Calculated properties

HfCoSi3(100) surface in Cmmm, 5.7 Å slab | DFT-r2SCAN | electron work function 4.77 eV
InGaO2 in R-3m, (11-20) surface, 7.5 Å film | DFT (LDA) (remark: doubtful) | electron work function 4.56 eV
Ag4Al5 in I4/mmm, (100) surface, 8.6 Å film | DFT-PBEsol | electron work function 4.26 eV
CaNiIn2, (001)-oriented film, thickness ~8 Å, Al replacing the outermost In atoms | DFT-PBEsol | electron work function 4.00 eV
V5Mo4Rh(110) surface in P4/mmm, 4.3 Å slab | DFT-PBEsol | electron work function 4.65 eV
Y2Co3Ge(10-10) surface in P6_3/mmc, 13.4 Å slab | DFT-PBEsol | electron work function 3.01 eV
Hf3RhCu2(101) surface in P4/mmm, 9.2 Å slab | mBEEF | electron work function 3.88 eV
CaCo2BP(100) surface in I4mm, 5.4 Å slab | DFT (LDA) | electron work function 4.25 eV
Ir2PdSn4(10-11) surface in R-3m, 7.2 Å slab | DFT-r2SCAN | electron work function 4.44 eV
SrAu2P(100) surface in I-4m2, 6.5 Å slab | DFT-r2SCAN | electron work function 3.59 eV
CaIr2RhAl4(10-10) surface in R-3m, 4.9 Å slab | DFT-HSE06 | electron work function 3.74 eV
Pt3AgCu8, (001)-oriented film, slab thickness ca. 13 Å, Miller indices {111} in the underlying cubic lattice, Ni substitution at the outermost Cu positions | DFT-PBEsol (remark: doubtful: the cells may differ in a second way, such as a distortion that only some of them made, so their differences needn't come from the stated change) | electron work function 5.31 eV
ZrSb(010) surface in Cmcm, 5.2 Å slab | DFT-r2SCAN | electron work function 4.56 eV
MgSc2Ir(110) surface in P4/mmm, 8.8 Å slab | HSE03 | electron work function 3.63 eV
Au2Cu3Al2, (001)-oriented film, thickness: approx. 13 Å, indexing: ordered cell | DFT-HSE06 | electron work function 4.25 eV
TiRuSi(100) surface in Pnma, 12.1 Å slab | DFT-r2SCAN | electron work function 4.62 eV
SrSn2Ge2, (11-20)-oriented film, thickness: approx. 10 Å, indexing: ordered cell | DFT (LDA) | electron work function 4.02 eV
Sc6SiS5(010) surface in C2/m, 16.5 Å slab | DFT-HSE06 | electron work function 2.84 eV
TaNbN in P21/m, (001) surface, 10.8 Å film | optB88-vdW | electron work function 3.34 eV
MnP-type IrSi in Pnma, (110) surface, 9.8 Å film | DFT-HSE06 | electron work function 4.88 eV [experimental value: IrSi (Pnma): work function 5.08 eV (photoemission in UHV)]
PdZn3 in Pm-3m, (111) surface, 6.6 Å film | OFR2 | electron work function 4.67 eV
LaIr4Ge6, (001)-oriented film, about 9 Å thick, orientation given in the ordered crystal's axes, with silicon in place of the outermost germanium | HSE12s+SOC (remark: doubtful: this k-mesh is coarse for a metal) | electron work function 5.03 eV
TiNbGe(101) surface in P4/nmm, 9.7 Å slab | WC | electron work function 2.73 eV
YOs2Si2 in I4/mmm, (100) surface, 6.2 Å film | DFT-HSE06 | electron work function 4.54 eV
Ag7Cu2(10-11) surface in R-3, 8.3 Å slab | r²SCAN+rVV10 | electron work function 4.19 eV
WTi2VC4, (11-20)-oriented film, thickness ~8 Å, Nb replacing the outermost Ti atoms | DFT-r2SCAN | electron work function 4.13 eV
Au5Zn2Ga2, (001) film, about 10 Å thick (on the ordered crystal's own axes), with Pt for the outermost Au | DFT (LDA) | electron work function 4.46 eV
YbNi2B2C(100) surface in I4/mmm, 3.5 Å slab | DFT-PBEsol | electron work function 4.17 eV
alpha2-Ti3Al(10-11) surface, 13.5 Å slab | HISS | electron work function 3.92 eV
In5P2Sb3(010) surface in Immm, 8.7 Å slab | DFT-r2SCAN | electron work function 4.64 eV
half-Heusler LiGaSi(110) surface, 22.6 Å slab | TM (remark: doubtful) | electron work function 4.05 eV
Sc2FePt, (110)-oriented film, ca. 11 Å thick | DFT-HSE06 (remark: doubtful: the result may owe much to the strain of another method's geometry) | electron work function 4.13 eV